Simulation summary

compound, symmetry, system, functional, remark, result, experiment
KCaBiI6, "C2, no. 5", -, r²SCAN, -, net magnetization 0.00 μB/atom, -
GdPt2, "Pnma, no. 62", -, r²SCAN, the magnetic order is undecided, net magnetization 2.39 μB/atom, "GdPt2 (Fd-3m): net moment 2.33 μB/atom (roughly, by magnetic measurements)"
CdFeMo2O8, P2, -, r²SCAN, -, largest local moment 3.48 μ_B; Js 0.00 T, -
CrSnF8, "Cmmm, no. 65", -, r²SCAN+rVV10, the magnetic order is undecided, net magnetization 0.20 μB/atom, -
CaLuRh3Si, "R3m, no. 160", ISPIN = 1, r²SCAN, -, density 9.08 g cm⁻³; atomization energy per atom 5.45 eV per atom; DOS(EF) 0.41 per eV per atom, -
ordered Sr0.5Ca0.5Co2As2, "Cmmm, no. 65", -, r²SCAN, -, incompressibility 64 GPa, -
Be2MnF6, "C2, no. 5", -, r²SCAN+U, -, cell volume per atom 12.6 Å^3/atom, -
LiFeRuO4, "Imma, no. 74", -, r²SCAN+U, -, cell volume per atom 10.6 Å^3/atom, -
filled skutterudite PrFe4P12, -, -, GGA-PBE, 4f moments left out, net magnetization 0.00 μB/atom, -
NiGe(BO3)2, "R-3, no. 148", -, r²SCAN+U, -, shear modulus 111 GPa; elastic modulus 280 GPa, -
RaThBr6, "Pc, no. 7", -, r²SCAN+rVV10, -, E_f -2.12 eV per atom, -
K2NiPdF6, P4/mmm, -, r²SCAN linear response, -, magnon bandwidth from linear-response theory 358 meV; Curie-Weiss temperature from linear response -658 K; magnon velocity from linear response 73.0 km s⁻¹; mean-field T_N from linear-response exchange constants 898 K, -
Ti3Cu, "Pm-3m, no. 221", -, GGA-PBE, -, density 5.47 g cm⁻³; ΔE vs. competing phases 108 meV/atom; atomization energy per atom 4.83 eV per atom; DOS(EF) 2.08 per eV per atom, -
CsF2, "Pa-3, no. 205", -, r²SCAN, -, E_f -1.97 eV per atom, -
RbOsO2F2, "P4/mmm, no. 123", -, r²SCAN+rVV10, -, cell volume per atom 15.1 Å^3/atom, -
TaAsF8, P1, -, r²SCAN+D4, -, lattice energy (E_latt) 84.4 kJ/mol, -
BrF, Cmc21, -, r²SCAN+rVV10, -, density 3.67 g cm⁻³; ΔE vs. competing phases 172 meV/atom; atomization energy per atom 1.65 eV per atom, -
Fe2O(AsO4), "I41md, no. 109", -, a study of an altermagnet's splitting in HSE06 (with r²SCAN's k-mesh correction), from a coarse k-mesh, HSE06 mean altermagnetic band splitting 0.153 eV, -
SrNi2Pd3, "P6/mmm, no. 191", -, r²SCAN, -, largest local moment 0.81 μ_B; Js 0.24 T; abs((N_↑ − N_↓)/(N_↑ + N_↓)) at EF 70 %; energy of the lowest non-ferromagnetic order relative to the ferromagnetic state 8.7 meV per magnetic atom, -
CsBr2F, "P-6m2, no. 187", -, r²SCAN+rVV10, -, E_f -1.46 eV per atom, -
KCuF4, "P4/mbm, no. 127", -, r²SCAN, -, F p character of the valence band edge 69 %, -
CaCuN, P4/nmm, no spin, r²SCANh, -, E_f -0.17 eV per atom, -
YCoAl2, "Cmcm, no. 63", -, GGA-PBE, -, E_f -0.54 eV per atom, -
thortveitite-type Y2Si2O7, -, -, GGA-PBE, -, cell volume per atom 13.3 Å^3/atom, "volume 12.92 Å³/atom (280 K, diffraction)"
Na3Ni11Co3O28, "P1, no. 1", -, r²SCAN+rVV10, the magnetic order is undecided, net magnetization 0.01 μB/atom, -
Cu6TaNbS8, F-43m, -, HSE, -, theoretical minimum direct band gap 2.91 eV, -
AlSb2Te2BrCl4, "C2/c, no. 15", -, r²SCAN+rVV10, -, density 4.29 g cm⁻³; ΔE vs. competing phases -9 meV/atom; atomization energy per atom 3.14 eV per atom, -
KScSnO4, "Pm, no. 6", -, r²SCAN, -, E_f -2.53 eV per atom, -
K2AgAuCl6, "C2/m, no. 12", -, HSE, -, theoretical VBM–CBM gap 1.00 eV, -
AcBr3, P63/mmc, -, r²SCAN+D4, -, E_f -2.16 eV per atom, -
BaCoIO6, "P312, no. 149", -, r²SCAN+U, -, E_f -1.43 eV per atom, -
Ti4Ni5Ge4, "P-43m, no. 215", -, GGA-PBE, -, net magnetization 0.00 μB/atom, -